Calculated properties

formula  system  method  remark  result  expt.
rock-salt SrTe (110)  t_film = 14.0 Å  HSE06@PBE  -  electron affinity 2.33 eV  SrTe (Fm-3m): electron affinity 2.4 eV (temperature dependence of conductivity and thermionic emission)
sinoite (Si2N2O)  As_O, 1-in-6 replacement  PBEsol+D3  doubtful: it includes the strain energy of another functional's geometry  substitution energy 6.67 eV  -